Computed values

formula	symmetry	system	expt.	theory	remark	magnetic moment [μB per atom]
Al₃Mn₂Os	P4/mmm	-	-	LDA	-	0.7
Fe₂Mn₂NiPd	P2/m	-	-	vdW-DF-cx	-	2.2
MnCoIrSn	Pmmm	-	-	LDA	-	1.0
AlIrTaTi	F4̄3m	-	-	LDA (VWN)	not the ground state	0.5
Heusler Co₂MnTi	Fm3̄m	keeping the MnCo₂Sn lattice	-	LDA	-	1.2
F₆NiPd	R3̄	sheared by +0.75% between the [0001] and [112̄0] axes	unstrained F6NiPd (LiSbF6 type, R-3): saturation moment per atom 0.177 μB (4.2 K, magnetization vs 1/H)	r2SCAN+rVV10	-	0.2
Ni₂Si₄TiV	P4/mmm	-	-	PBEsol	-	0.1
anti-ThCr2Si2-type BiGd₂O₂	-	-	-	HSE12	-	2.8
EuLiSF	P4/nmm	-	-	PBEsol+U	-	1.8
GeS₄Se₂V₂	P3̄m1	-	-	vdW-DF2	-	0.2
TiCoGe	P-62m	-3.6% uniaxial strain along [11-20], other dimensions held	-	PBEsol	-	0.0
Heusler Co₂ScSn	-	under 20 GPa	Co2ScSn (Fm-3m) at ambient pressure: saturation moment per atom 0.255 μB (at 4.2 or 5 K)	PBEsol	-	0.3
M'-GdO₄Ta	-	sheared by +1.5% between the [010] and [100] axes	unstrained GdO4Ta (C2/c): saturation moment per atom 1.147 μB (powder, saturating magnetisation at 2 K and 9 T)	HSE06	-	1.2
FeNb₂Ta₂	I4/mmm	-	-	LDA	-	0.1
Al₂MnS₂Se₂	P1	-	-	TPSS	-	0.7
ZrMn2O6	P-31m	on the lattice of TiMn2O6	-	r2SCAN+rVV10	-	0.7
CoFeNi₂	P4/mmm	(001) in-plane biaxial strain of -2%	-	r²SCAN	-	1.5
Co₄NiRu₃	C222	-	-	optPBE-vdW	-	0.6
Al₄C₂MnRe₃Y₂	Fmmm	-	-	rMS-RPBEl	-	0.1
ReFe2In	Fm-3m	-	-	PBEsol+SOC	-	0.5
CuO₄S	I4̄	-	-	PBEsol	-	0.2
FeAsF6	R-3	-	-	PBEsol	not the ground state	0.6
ilmenite-type NiO₃Ti	-	-1.5% [0001] uniaxial strain, lateral dimensions fixed	unstrained NiO3Ti (R-3): saturation moment per atom 0.446 μB (in a saturating field, 1.5 K, pulsed-field magnetisation)	HSE06	not the ground state	0.4
CoAs2O6	P-31m	-	-	TPSSh	not the ground state	0.3